DFT results

Formula, Symmetry, Case, Functional, Remark, Result, observed
tetragonal KGaTe2, I4/mcm, -, r2SCAN, -, volumetric mass density 4.63 g/cm3; energy of cohesion 2.90 eV/atom, -
cubic NaAc3Se4, Pm-3m, -, r²SCAN+rVV10, -, volume per atom 30.5 Å3/atom, -
Ti6Ni7, I4/mmm, -, r2SCAN, -, enthalpy of formation -0.36 eV/atom, -
Heusler Cu2TiIn, -, -, r2SCAN, -, volume per atom 14.9 Å3/atom, volume 15.05 Å³/atom (diffraction)
hexagonal Sc3SiN2, P6_3/mmc, (21-30) surface, r2SCAN, -, vacuum work function 2.39 eV, -
K2S, Fm-3m, -, r2SCAN, -, volume per atom 33.8 Å3/atom, volume 33.65 Å³/atom (diffraction)
monoclinic Sr3Pt4Cd7, C2/m, -, r2SCAN, -, enthalpy of formation -0.58 eV/atom, -
monoclinic LiMn3O6, Cm, (101) surface, r2SCAN, may be polar, specific surface energy 0.94 J m-2, -
hexagonal Cs3Mo2O7Br, P6_3/mmc, -, r2SCAN, -, shear modulus 11 GPa; E-modulus 29 GPa, -
Ga2Te5, I4/m, -, HSE06, -, calculated bandgap energy 1.52 eV, "Ga2Te5 (I4/m): smallest direct gap 1.36 eV (film, optical absorption corrected for scattering)"
tetragonal CoRu6Si, P4/mmm, (112) surface, r2SCAN, -, vacuum work function 4.95 eV, -
orthorhombic ZrGeTe3, Pnma, -, HSE06+D3, -, calculated smallest valence-to-conduction band separation at the same k-point 0.38 eV; volumetric mass density 6.11 g/cm3; signed distance to the hull of all other phases (positive above) 86 meV atom⁻¹, -
orthorhombic BeRh2O4, Pnma, -, r²SCAN+U, -, volumetric mass density 6.84 g/cm3; signed distance to the hull of all other phases (positive above) -18 meV atom⁻¹, -
orthorhombic Mg2TiO2(BO3), Pbam, -, "r²SCAN with the gap of HSE06, with independent particles", -, Im(ñ) of the film at 193 nm 0.01; Re(ñ) of the film at 193 nm 2.07, -
chalcopyrite MgSnAs2, -, -, "AMSET without the carriers' screening of phonons (r²SCAN's bands fitted to HSE06's, with spin-orbit coupling)", -, "fraction of electron scattering due to polar phonons in the pure crystal at 300 K 96 %; best-to-worst-axis S²σ ratio at 300 K from AMSET, at the electron concentration that maximizes the best-axis S²σ 1.0; AMSET-calculated best-axis power factor (PF) at 300 K, maximized over electron concentration 6.1 μW/(cm K²); electrical conductivity at an electron concentration of 10¹⁹ cm⁻³ and 300 K (AMSET) 859 S/cm; AMSET carrier mobility at an n-type doping level of 10¹⁹ cm⁻³ and T = 300 K 536 cm²/(V s)", -
triclinic Sc4Al4O11, P1, -, Boltzmann equation in r²SCAN, -, "proportion of κ_L due to wave-like phonon tunnelling at 300 K (Boltzmann equation, r2SCAN) 7.23 %; lattice thermal conductivity anisotropy ratio κ_max/κ_min at 300 K (BTE, r2SCAN) 1.15; smallest eigenvalue of the κ_L tensor at 300 K (r2SCAN-BTE) 8.75 W/m-K; average phonon linewidth-to-frequency ratio at 300 K from the Boltzmann transport equation with r2SCAN 1.27 %; average κ_L at 300 K (BTE, r2SCAN) 9.25 W/m-K; average lattice thermal conductivity at 300 K for a grain size of 20 nm (r2SCAN) 3.74 W/m-K", -
orthorhombic Cu2GeTe2Se, Imm2, -, r2SCAN, -, volume per atom 25.0 Å3/atom, -
NbMoB3, Cmcm, -, "phonons alone in r²SCAN, at 300 K", -, "electron mean free path λ at 300 K (r2SCAN, with any SOC correction) 5.8 nm; intrinsic (phonon-limited) resistivity ρ_e-ph at T = 300 K (r²SCAN plus SOC correction, if any) 19.96 μΩ cm", -
orthorhombic Pr2Ga, Pnma, -, "Meep, on r²SCAN+rVV10", -, wire-grid polarizer extinction ratio at 193 nm 12.2 dB; wire-grid polarizer transmittance at 193 nm 26 %, -
tetragonal La5SbTe4, I4/mmm, -, r²SCAN+rVV10, -, enthalpy of formation -1.79 eV/atom, -
orthorhombic AlSbO4, Cmmm, -, HSE06, -, calculated smallest valence-to-conduction band separation at the same k-point 3.82 eV, -
monoclinic K2PaF7, C2/c, (11-1) surface, r2SCAN, -, specific surface energy 0.26 J m-2, -
β-AgGaO2, -, -, r2SCAN, -, calculated bandgap energy 0.72 eV, band gap 2.1 eV (β)
hexagonal Hf2NbMn3, P6_3/mmc, "double counting: fixed, bands: r2scan, kelvin: 600", r²SCAN+DMFT at 600 K with a fixed double counting, -, sensitivity of the electrical resistivity to a factor-of-ten decrease in the assumed scattering rate 42 %; paramagnetic DMFT electronic thermal conductivity at 600 K 15.1 W/m-K, -
chalcopyrite LiAlTe2, -, -, Boltzmann equation in r²SCAN+rVV10, -, "proportion of κ_L due to wave-like phonon tunnelling at 300 K (Boltzmann equation, r2SCAN) 1.51 %; lattice thermal conductivity anisotropy ratio κ_max/κ_min at 300 K (BTE, r2SCAN) 1.35; smallest eigenvalue of the κ_L tensor at 300 K (r2SCAN-BTE) 5.65 W/m-K; average phonon linewidth-to-frequency ratio at 300 K from the Boltzmann transport equation with r2SCAN 1.03 %; average lattice thermal conductivity at 300 K (r2SCAN+rVV10) 6.3 W/m-K", -
cubic MoAl12, Im-3, -, "Meep, on r²SCAN", -, wire-grid polarizer extinction ratio at 248 nm 25.1 dB; wire-grid polarizer transmittance at 248 nm 62 %, -
orthorhombic RbLi2BO3, Pnma, (011) surface, r²SCAN+rVV10, -, VBM depth below vacuum 3.98 eV, -
monoclinic Ga2Si2O7, P2_1/c, -, r2SCAN, -, calculated bandgap energy 4.56 eV, -
ε-TaN, P-62m, -, "r²SCAN, harmonic", -, "max. phonon freq. (r2SCAN) 712 cm^-1; ω_min at cell-doubling q-points (r2SCAN, negative if imaginary) 106 cm^-1; upper-to-lower edge frequency ratio of the lowest phonon band gap (r2SCAN, 1 if no gap) 2.18; volumetric lattice heat capacity C_V/V at 298 K from r2SCAN harmonic phonons 2.614 MJ/(m³·K)", -
SmSc(BO3)2, R-3, -, HSE06, -, volumetric mass density 4.60 g/cm3; signed distance to the hull of all other phases (positive above) 17 meV atom⁻¹, -
LaHo3S6, P21/m, -, r2SCAN, -, enthalpy of formation -2.46 eV/atom, -
Ga2AlN3, Cmc21, -, G₀W₀@r²SCAN (with r²SCAN's spin-orbit coupling added), -, calculated G0W0+SOC direct band gap 4.42 eV; calculated difference between the direct and fundamental band gaps (G0W0+SOC) 0.00 eV, -